First-principles data

r²SCAN+rVV10 run on In8SiAs7HS31 [P1], no spin finished: density = 3.37 g/cm³, cohesive energy = 3.35 eV/atom
r²SCAN run on Hg7TiMg8 [I4/mmm] finished: formation energy = -0.2 eV/atom
r²SCAN+rVV10 run on NaLiSc2Te4 [P-3m1] finished: computed band gap = 0.9 eV
r²SCAN run on LiNbO3-type MgTiO3 [R3c] finished: bulk modulus = 176 GPa [experiment: MgTiO3 (R-3): bulk modulus = 161 GPa (single crystal, high-pressure single-crystal X-ray diffraction)]
r²SCAN run on Sr6Nb7O21 [R-3] finished: bulk modulus = 194 GPa
r²SCAN+rVV10 run on Ni2Cs4Te5S [P1] finished: magnetic moment = 0.0 μB/atom
HSE06 run on ThBaS3 [Pnma] finished: computed band gap = 2.9 eV
r²SCAN+rVV10 run on Ba6WO6F6 [R-3] finished: bulk modulus = 78 GPa